Computed values

According to DFT-PBEsol, AlGa4Ir (I4/mcm) (-1.2% biaxial strain in the (001) plane) has a mean atomic volume of 16.2 Å3/atom.
At the DFT-PBEsol level, La2CoPt3Ge4 (P-4m2) (spins alternating (100) planes) shows a mean atomic volume of 18.6 Å3/atom.
At the PET-OMat-S+D3(BJ) (machine-learned potential) level, C18H18Cl2N2O2 (P-1) (-2% biaxial strain in the (010) plane) shows a mean atomic volume of 9.7 Å3/atom. Measurements on unstrained C18H18Cl2N2O2 (P-1) find a volume of 10.47 Å³/atom (295 K, diffraction).
At the MACE-MPA-0 (machine-learned potential) level, RuFe2Cr (I4/mmm) shows a mean atomic volume of 11.9 Å3/atom.
At the SevenNet-l3i5 (machine-learned potential) level, pentlandite-type Co9Se8 shows a mean atomic volume of 16.2 Å3/atom.
At the DFT-PBEsol level, GaCuMg2Se4 (C2) shows a mean atomic volume of 23.7 Å3/atom.
At the hybrid DFT (HSE06) level, GeSi2 (P-3m1) (+1.2% biaxial strain in the (0001) plane) shows a mean atomic volume of 21.3 Å3/atom.
At the PET-OMat-S (machine-learned potential) level, MoB-type tungsten monoboride (+0.5% biaxial strain in the (110) plane) shows a mean atomic volume of 10.6 Å3/atom. In the lab, unstrained WB (I41/amd) shows a volume of 10.27 Å³/atom (diffraction).
According to hybrid DFT (HSE06), GaIn4N5 (I-4) has a mean atomic volume of 14.6 Å3/atom.
According to DFT-PBEsol, MoSr3O6 (P21/c) (+1% biaxial strain in the (100) plane) has a mean atomic volume of 14.6 Å3/atom.
At the hybrid DFT (HSE06) level, Sc2Te3 (Fddd) (at 0.5 GPa) shows a mean atomic volume of 29.7 Å3/atom. Measurements on Sc2Te3 (Fddd) at ambient pressure find a volume of 29.41 Å³/atom (298 K, diffraction).
At the DFT-PBEsol level, Mn3Pb (Pm-3m) (remark: not the ground state) shows a mean atomic volume of 14.4 Å3/atom.
At the DFT (LDA) level, tetrachlorosilane (I-43m) shows a mean atomic volume of 29.2 Å3/atom.
At the PET-OMat-S (machine-learned potential) level, Ga2MnS2Se2 (P1) shows a mean atomic volume of 24.0 Å3/atom.
According to DFT-PBEsol, VNb3As4Te4 (C2) (at 6 GPa) has a mean atomic volume of 19.0 Å3/atom.
At the PET-OMat-S (machine-learned potential) level, Pd4TiHf2P4 (Pm) (-1.5% uniaxial strain along [001]) shows a mean atomic volume of 16.3 Å3/atom.
According to hybrid DFT (HSE06), delta-niobium mononitride has a mean atomic volume of 10.5 Å3/atom. Measurements on it find a volume of 10.47 Å³/atom (diffraction).
According to DFT (r2SCAN), RuSrTeO6 (P-31c) has a mean atomic volume of 14.2 Å3/atom.
According to r2SCAN+D3(BJ), 18R-SnSe2 (R-3m) has a mean atomic volume of 26.3 Å3/atom. When SnSe2 (P-3m1) is measured, the volume is 25.64 Å³/atom (diffraction).
At the Stillinger-Weber (force field) level, Cd6S2SeTe3 (P3m1) (-0.8% biaxial strain in the (10-10) plane) shows a mean atomic volume of 29.4 Å3/atom.
At the PET-OMat-S (machine-learned potential) level, Pt2Zr3Si4 (C2/m) (-0.75% biaxial strain in the (010) plane) shows a mean atomic volume of 16.7 Å3/atom.
At the DFT-PBEsol level, CdPb2S3 (Amm2) shows a mean atomic volume of 23.7 Å3/atom.
At the rVV10 level, C14H12O8S4 (P-1) (at 1.5 GPa) shows a mean atomic volume of 10.1 Å3/atom. When C14H12O8S4 (P-1) at ambient pressure is measured, the volume is 11.43 Å³/atom (100 K, diffraction).
At the PET-OMAD-S (machine-learned potential) level, Al3InAs2P2 (P3m1) (-1.5% uniaxial strain along [11-20]) shows a mean atomic volume of 22.7 Å3/atom.